Calculations on hcp Hf(10-10) surface (slab thickness = 10.9 Å) with PBEsol yield a surface energy of 2.1 J m⁻². Calculations on Ga4TeSe2S (P2/m) with PBE+D3(BJ) yield a hole effective mass (harmonic mean over directions) of 0.227 m_e. Calculations on ZrSiO4 (I41/amd) with PBE0@PBE yield a calculated band-gap energy of 7.5 eV. As measured, it has a band gap of 7.1 eV (estimate from synchrotron-excited luminescence spectra). With r²SCAN+rVV10, we obtain for the (10-10) surface of PdTe2 (P-3m1) (17.5 Å film) a calculated band-gap energy of 0.0 eV. In experiments on bulk PdTe2 (C6, P-3m1), the band gap is 0 eV (a metal, no gap). Calculations on a (100) film of TiSi (about 10 Å thick, with C for the outermost Si) with LDA yield a work function of 3.3 eV. Calculations on cubic Ge3N4 (I-43d) with PBEsol yield a calculated largest gap near EF of 1.769 eV and a calculated energy separation between the highest filled and lowest empty states of 1.769 eV. With PBE, we obtain for monoclinic HfNbO8TiV (Cm) an average volume per atom of 13 Å³/atom. With r²SCAN, we obtain for a sheet of rhombohedral InSbSeTe2 (R3m) (2L) (remark: doubtful) a CBM depth below vacuum of 4.2 eV. With r²SCAN, we obtain for orthorhombic O4TiZr(100) surface (Pmma) (slab thickness = 7.8 Å) an ionization energy of 6.9 eV. With SevenNet-0 (machine-learned potential), we obtain for monoclinic Ga9Ta2Zr(100) surface (C2/m) (slab thickness = 6.9 Å) a surface energy of 0.9 J m⁻². Calculations on La3AlGa2O9 (P-3m1) with PBE yield a formation energy per atom of -2.8 eV atom⁻¹. With SevenNet-l3i5 (machine-learned potential), we obtain for galena (PbS) (Fm-3m) an average volume per atom of 27 Å³/atom. Measurements on it find a volume of 25.86 Å³/atom (120 K, diffraction).